Compound, Space group, experimental value, Theory, Remark, V/N [A^3/atom]
TbInO3 (terbium indate), "P6_3cm, #185", "volume 14.14 Å³/atom (273 K, diffraction)", revTPSS, -, 14
ordered scheelite-type bismuth iron molybdate, -, -, revPBE+D3, D3 may have made this false, 14